With DFT-LDA, we obtain for a neutral missing C atom (site 3 of 6) in SnSi5C6 [P3m1, No. 156] (48 atoms/cell) (remark: doubtful: the moment doesn't fit the electron count, so bands are partly filled on this k-mesh) a calculated largest gap near EF of 0.601 eV and a calculated energy separation between the highest filled and lowest empty states of 0.000 eV.
Calculations on Si2N2O [Cmc21] with HSE06@PBE yield a calculated largest gap near EF of 6.510 eV and a calculated energy separation between the highest filled and lowest empty states of 6.510 eV.
Calculations on a Ti atom occupying a Ga lattice site in Al3GaN4 [Pm-3m, No. 221] (1-in-4 replacement) with DFT (PBE) yield a calculated largest gap near EF of 2.752 eV and a calculated energy separation between the highest filled and lowest empty states of 0.000 eV. When Al0.75Ga0.25N (alloy, wurtzite, P63mc) is measured, the band gap is 5.25 eV (film, 300 K, deep-UV photoluminescence).
With DFT-LDA, we obtain for Ga2NbSbO8 [Cm, No. 8] a calculated largest gap near EF of 2.418 eV and a calculated energy separation between the highest filled and lowest empty states of 2.418 eV.
With r2SCAN meta-GGA, we obtain for MgCd2SeTe2 [P3m1] a calculated largest gap near EF of 0.979 eV and a calculated energy separation between the highest filled and lowest empty states of 0.979 eV.
Calculations on a C atom occupying a N lattice site (site 2 of 4) in alpha-trisilicon tetranitride (1-in-16 replacement) with r2SCAN meta-GGA (remark: doubtful: the moment doesn't fit the electron count, so bands are partly filled on this k-mesh) yield a calculated largest gap near EF of 3.117 eV and a calculated energy separation between the highest filled and lowest empty states of 0.000 eV. When undoped Si3N4 (P31c) is measured, the optical gap is 5.6 eV (powder, diffuse reflectance edge).
With PBE0@PBE, we obtain for a neutral missing O atom (site 4 of 4) in CdZnW2O8 [P2, No. 3] (24 atoms/cell) a calculated largest gap near EF of 3.485 eV and a calculated energy separation between the highest filled and lowest empty states of 3.485 eV.
Calculations on a vanadium atom occupying a Ti lattice site in lead zirconate titanate 50/50 [P4mm, No. 99] (1-in-4 replacement) with HSEsol (remark: doubtful) yield a calculated largest gap near EF of 2.881 eV.
Calculations on Se substituting for Te in SnPbTe2 [R-3m] (1 in 14) with DFT-LDA yield a calculated largest gap near EF of 0.213 eV and a calculated energy separation between the highest filled and lowest empty states of 0.213 eV.
With HSE03, we obtain for a neutral missing Cd atom (site 1 of 4) in Cd4S3Se [P3m1, No. 156] (32 atoms/cell) (remark: doubtful: the moment doesn't fit the electron count, so bands are partly filled on this k-mesh) a calculated largest gap near EF of 1.480 eV, a calculated energy separation between the highest filled and lowest empty states of 0.000 eV, a net spin magnetisation per cell of 1 Bohr magnetons and a largest atomic spin magnetic moment of 0.268 Bohr magnetons.
With DFT (PBE), we obtain for a Fe atom occupying a Zn lattice site in hexagonal zinc monosulfide (5.56% Fe doping) a calculated largest gap near EF of 0.877 eV and a calculated energy separation between the highest filled and lowest empty states of 0.000 eV. Experimentally, undoped ZnS (2H, P63mc) has a band gap of 3.91 eV (2 K, gap at Gamma).
Calculations on a Mo atom occupying an In lattice site in Sc2InAlO6 [R3, No. 146] (1-in-4 replacement) with DFT (PBE) yield a calculated largest gap near EF of 2.265 eV and a calculated energy separation between the highest filled and lowest empty states of 1.350 eV.